First-principles data

MS-PBEl run on Sc₃HfAl₈ (Cm, monoclinic), neutral Vac_Al (site 4 of 4), 36-site supercell, all Δμ = 0 relative to the elemental phases (remark: doubtful: it includes the strain energy of another functional's geometry) finished: formation enthalpy = 1.94 eV
r2SCAN+SOC run on W3Mo5 (Im-3m), neutral Mo vacancy (next to 2 Mo and 6 W), 32-atom cell, W-rich (remark: doubtful: it includes the strain energy of another functional's geometry) finished: formation enthalpy = 3.43 eV
GGA-PBEsol run on Ba₄La₃YTe₈ (R-3m, rhombohedral), neutral Laᵢ, 32-site supercell, all Δμ = 0 relative to the elemental phases finished: formation enthalpy = 2.84 eV
GGA-PBEsol run on Au₄GeBi₂ (P2₁/m, monoclinic) finished: average volume per atom = 22.0 A^3/atom
HSE run on BaPt4In (F-43m), neutral In vacancy, 24-atom cell finished: DOS within ~0.4 eV of EF = 0.319 states/eV per atom
r2SCAN+rVV10 run on cubic germanium telluride (Fm-3m, cubic) finished: Hill-averaged shear modulus GH = 48.26 GPa, Young's modulus (Voigt–Reuss–Hill average) = 111.2 GPa, elastic stiffness coefficient c11 = 169.7 GPa, elastic stiffness coefficient c12 = -4.98 GPa, elastic stiffness coefficient c44 = 31.72 GPa, νH = 0.152 [experimental value: GeTe (R3m): shear modulus = 23.4 GPa (ultrasonic pulse-echo time of flight), Poisson's ratio = 0.27 (resonant ultrasound spectroscopy at room temperature); GeTe (rhombohedral, R3m): Young's modulus = 58.5 GPa (ceramic, 300 K, derived from ultrasonic sound velocities)]
HSEsol run on BaLaMn₂S₅ (P4/mmm, tetragonal) (remark: not the ground state) finished: highest spin magnetic moment among all atomic sites = 4.192 μB
r²SCAN run on HfNbCSn (P6₃mc, hexagonal), (10-10) surface plane, 8.4 Å thick film finished: DOS within ~0.2 eV of EF = 0.661 states/eV per atom
r²SCAN run on AgCuZn₂ (R-3m, rhombohedral), (11-20) surface plane, 4.1 Å thick film (remark: doubtful: it includes the strain energy of another functional's geometry) finished: surface energy γ = 1.18 J/m^2
MACE-MPA-0 (machine-learned potential) run on La3CoBi (R-3m) finished: average volume per atom = 29.8 A^3/atom
DFT-LDA run on BaPt2Cd4 (P42/mnm), Hg substituting for Cd, 1 in 16 (remark: doubtful: it includes the strain energy of another functional's geometry) finished: substitutional energy = -0.05 eV
HSE run on Heusler MnCo₂Si (Fm-3m, cubic), As_Mn, sublattice concentration 1/8 finished: DOS within ~0.4 eV of EF = 0.239 states/eV per atom, spin polarisation of the electronic states near the Fermi level = 26.68 %, total spin moment ms of the cell = 38.61 μB, highest spin magnetic moment among all atomic sites = 3.547 μB
r²SCAN run on ordered Sn₀.₁₂₅Ge₀.₈₁₂₅Si₀.₀₆₂₅ (Cm, monoclinic), neutral Snᵢ, 32-atom host supercell (remark: doubtful: a label or description may not fit the structure that was computed) finished: DOS within ~0.4 eV of EF = 0.099 states/eV per atom
HSE run on BaScAgS₂Se (Cmcm, orthorhombic), (110) surface plane, 11.5 Å thick film finished: average distance from each atom to its closest neighbor = 2.636 Å, film thickness measured between the outermost atomic centers = 11.32 Å, separation of the closest pair of atoms = 2.456 Å
r²SCAN run on Zr6MoAg (C2/m), (100) surface, 9.3 Å film finished: surface energy γ = 1.60 J/m^2
BEEF-vdW run on Al₆P₅Sb (C2, monoclinic), (100) surface plane, 5.9 Å thick film finished: ionization potential = 5.50 eV
GGA-PBEsol run on distrontium cerate (Pbam, orthorhombic), (100) surface plane, 6.1 Å thick film finished: ionization potential = 4.71 eV
DFT-LDA run on AlB2-type magnesium diboride (P6/mmm, hexagonal), Zr_Mg, x_Zr = 12.5% finished: DOS within ~0.4 eV of EF = 0.212 states/eV per atom
SevenNet-0 (machine-learned potential) run on NpIrSn (P-62m, hexagonal), Sb_Sn, sublattice concentration 1/9 finished: substitutional energy = -0.11 eV
GGA-PBEsol run on cubic TiS2 (Fd-3m) finished: cell length a = 9.618 Å
PET-OMat-S (machine-learned potential) run on NiCu₂ (P-3m1, trigonal), neutral Vac_Ni, Cu-rich case, periodic cell with 27 atoms finished: formation enthalpy = 1.54 eV
HISS run on In3GaO6 (R-3) finished: calculated largest gap near EF = 4.184 eV, calculated occupied-unoccupied gap = 4.184 eV
HISS run on ordered Hf₀.₂₅Ti₀.₇₅Ge₀.₅Si₁.₅ (C2, monoclinic), As_Ge (10-fold site), sublattice concentration 1/6 finished: DOS within ~0.4 eV of EF = 0.245 states/eV per atom
GGA-PBEsol run on Ca3LaPt8 (P1) finished: DOS within ~0.4 eV of EF = 0.594 states/eV per atom